Pt₂Co₃Fe₃ (Pmmm, #47) was studied in PBEsol, where its lattice constant a equals 3.613 Å, its lattice constant b equals 3.646 Å, its lattice constant c equals 7.343 Å, its density equals 12.61 g/cm³, its mean distance to the nearest neighbour equals 2.548 Å and its shortest distance from Pt to its first shell of neighbours equals 2.563 Å.
Within PBE, VPtAuSi3 (Pmc21) is found to have a lattice constant a of 3.533 Å, a lattice constant b of 9.157 Å and a lattice constant c of 5.520 Å.
Within r2SCAN, Sr3ZrTi2O9 (P4/mmm) (+2% biaxial strain in the (110) plane) is found to have a lattice constant a of 4.026 Å, a lattice constant c of 12.18 Å, a density of 4.997 g/cm³, a mean distance to the nearest neighbour of 2.149 Å, a shortest distance from Ti to its first shell of neighbours of 1.950 Å and a longest distance from Ti to its first shell of neighbours of 2.013 Å.
Within PBEsol, Ge₇Si₅ (P3m1, #156) is found to have a lattice constant a of 3.926 Å, a lattice constant c of 19.47 Å, a density of 4.145 g/cm³ and a mean distance to the nearest neighbour of 2.404 Å.
NiTiSi₂ (P4/mmm, #123) (+2.4% uniaxial deformation along [001]) was studied in PBEsol, where its lattice constant a equals 3.750 Å, its lattice constant c equals 3.585 Å, its density equals 5.359 g/cm³, its mean distance to the nearest neighbour equals 2.594 Å, its shortest distance from Ni to its first shell of neighbours equals 2.594 Å and its longest distance from Ni to its first shell of neighbours equals 2.652 Å.
Within LDA, a two-dimensional (2D) nanosheet of Bi₂AsSb₃Se₄Te₅ is found to have a lattice constant a of 4.090 Å, a lattice constant b of 21.33 Å, a mean distance to the nearest neighbour of 2.870 Å, a height between the outermost atoms of 7.087 Å, a shortest distance from Se to its first shell of neighbours of 2.761 Å and a longest distance from Se to its first shell of neighbours of 3.059 Å.
OsNbLi₂O₆ (R3, #146) ((0001) plane strained biaxially by +2.4%) was studied in LDA, where its lattice constant a equals 5.188 Å, its lattice constant c equals 13.22 Å, its density equals 6.355 g/cm³, its mean distance to the nearest neighbour equals 1.951 Å, its shortest distance from Li to its first shell of neighbours equals 2.048 Å and its longest distance from Li to its first shell of neighbours equals 2.075 Å.
Within PBEsol, Zn₅MgO₆ (P3m1, #156) ((0001) plane strained biaxially by -1%) is found to have a lattice constant a of 3.214 Å, a lattice constant c of 15.75 Å, a density of 5.270 g/cm³, a mean distance to the nearest neighbour of 1.966 Å, a shortest distance from O to its first shell of neighbours of 1.952 Å and a longest distance from O to its first shell of neighbours of 1.977 Å.
Within r2SCAN, SiO₂ (P6₂22, #180) (-0.75% uniaxial deformation along [11̄00]) is found to have a lattice constant a of 5.035 Å, a lattice constant c of 5.566 Å, a density of 2.439 g/cm³, a mean distance to the nearest neighbour of 1.608 Å, a shortest distance from O to its first shell of neighbours of 1.607 Å and a longest distance from O to its first shell of neighbours of 1.609 Å. In experiments on unstrained SiO2 (high quartz, P6222), a = 4.999, c = 5.457 Å (high-temperature form). In experiments on unstrained SiO2 (β-quartz, P6222), the density is 2.53 g/cm³ (high-temperature phase).
Within PBEsol, GeSiO₄ (I4̄, #82) ((001) plane strained biaxially by -3%) is found to have a lattice constant a of 4.824 Å, a lattice constant c of 7.617 Å, a density of 3.086 g/cm³, a shortest distance from Si to its first shell of neighbours of 1.641 Å, a longest distance from Si to its first shell of neighbours of 1.641 Å and a strain normal to the (001) plane of 2.143 %.
Within PBEsol, In2TeS (R-3m) (at 1 GPa) is found to have a lattice constant a of 4.148 Å, a lattice constant c of 19.91 Å, a density of 6.539 g/cm³, a mean distance to the nearest neighbour of 2.865 Å, a shortest distance from In to its first shell of neighbours of 2.814 Å and a longest distance from In to its first shell of neighbours of 3.020 Å.
Within PBEsol, NaTiTeSe (R3m, #160) (external pressure of 8 GPa) is found to have a lattice constant a of 3.595 Å, a density of 5.774 g/cm³, a mean distance to the nearest neighbour of 2.628 Å and a mean distance from the Ti site to its 6 nearest neighbours of 2.620 Å.
InBiS2 (P3m1) (at 6 GPa) was studied in PBEsol, where its lattice constant a equals 3.576 Å, its lattice constant c equals 8.505 Å, its density equals 6.839 g/cm³, its mean distance to the nearest neighbour equals 2.526 Å and its mean distance from the In site to its 4 nearest neighbours equals 2.467 Å.
Al₂CuCo (P4/mmm, #123) (external pressure of 7.5 GPa) was studied in PBEsol, where its lattice constant a equals 2.807 Å, its lattice constant c equals 5.860 Å, its density equals 6.345 g/cm³, its mean distance to the nearest neighbour equals 2.444 Å, its shortest distance from Al to its first shell of neighbours equals 2.420 Å and its longest distance from Al to its first shell of neighbours equals 2.807 Å.
Within PBEsol, Al₅B₂P₇ (Imm2, #44) is found to have a lattice constant a of 3.631 Å, a lattice constant b of 25.73 Å, a lattice constant c of 5.277 Å, a density of 2.515 g/cm³, a mean distance to the nearest neighbour of 2.178 Å and a shortest distance from B to its first shell of neighbours of 1.991 Å.
Within PBE, In₂SeS (Pmn2₁, #31) is found to have a lattice constant a of 4.086 Å, a lattice constant c of 10.86 Å, a density of 5.160 g/cm³, a mean distance to the nearest neighbour of 2.587 Å, a shortest distance from S to its first shell of neighbours of 2.544 Å and a longest distance from S to its first shell of neighbours of 2.597 Å.
Within PBEsol, LuLaCO (R3m, #160) (-3% uniaxial deformation along [0001]) is found to have a lattice constant a of 3.583 Å, a lattice constant c of 17.07 Å, a density of 8.972 g/cm³, a mean distance to the nearest neighbour of 2.466 Å, a shortest distance from C to its first shell of neighbours of 2.441 Å and a longest distance from C to its first shell of neighbours of 2.555 Å.
Within PBE, AuCuSn2 (P-3m1) (-1.5% uniaxial strain along [1-100]) is found to have a lattice constant a of 4.274 Å, a lattice constant c of 5.341 Å, a density of 9.658 g/cm³, a mean distance to the nearest neighbour of 2.714 Å, a shortest distance from Sn to its first shell of neighbours of 2.758 Å and a longest distance from Sn to its first shell of neighbours of 2.878 Å. Measurements on unstrained AuCuSn2 (P-3m1) find a = 4.26, c = 5.269 Å (single crystal, X-ray diffraction).
ZrTi2MoN4 (R3m) (at 4.5 GPa) was studied in PBE, where its lattice constant a equals 3.064 Å, its lattice constant c equals 30.08 Å, its density equals 6.902 g/cm³, its mean distance to the nearest neighbour equals 2.147 Å, its shortest distance from Ti to its first shell of neighbours equals 2.107 Å and its longest distance from Ti to its first shell of neighbours equals 2.152 Å.
Ga₆P₅As (P3m1, #156) ((0001) plane strained biaxially by -1%) was studied in PBE, where its lattice constant a equals 3.873 Å, its lattice constant c equals 19.41 Å, its density equals 4.269 g/cm³, its mean distance to the nearest neighbour equals 2.382 Å, its shortest distance from As to its first shell of neighbours equals 2.418 Å and its longest distance from As to its first shell of neighbours equals 2.483 Å.
Within r2SCAN, Al₃Hf₃C₅ (P6₃/mmc, #194) is found to have a lattice constant a of 3.314 Å, a lattice constant c of 27.35 Å, a density of 8.636 g/cm³, a mean distance to the nearest neighbour of 2.123 Å, a shortest distance from C to its first shell of neighbours of 1.913 Å and a longest distance from C to its first shell of neighbours of 2.347 Å.
Within LDA, NiPd₂CoGe₄ (Pm, #6) (-1.5% uniaxial deformation along [001]) is found to have a lattice constant a of 5.505 Å, a lattice constant b of 3.434 Å, a lattice constant c of 5.908 Å, a density of 9.233 g/cm³, a mean distance to the nearest neighbour of 2.368 Å and a shortest distance from Ni to its first shell of neighbours of 2.389 Å.
AlScBi₂O₆ (P4/mmm, #123) was studied in PBEsol, where its lattice constant a equals 3.921 Å, its lattice constant c equals 7.701 Å, its density equals 8.216 g/cm³, its mean distance to the nearest neighbour equals 2.061 Å, its shortest distance from Al to its first shell of neighbours equals 1.801 Å and its longest distance from Al to its first shell of neighbours equals 1.961 Å.
Within r2SCAN, MnP-type NiSi (Pnma, #62) (external pressure of 12 GPa) is found to have a lattice constant a of 5.021 Å, a lattice constant b of 3.304 Å, a lattice constant c of 5.407 Å, a density of 6.427 g/cm³, a mean distance to the nearest neighbour of 2.233 Å and a shortest distance from Si to its first shell of neighbours of 2.233 Å. In experiments on NiSi (Pnma), a = 5.15, b = 3.35, c = 5.6 Å (powder, X-ray diffraction, on the paper's own axes). In experiments on NiSi (Pnma) at ambient pressure, the density is 5.92 g/cm³.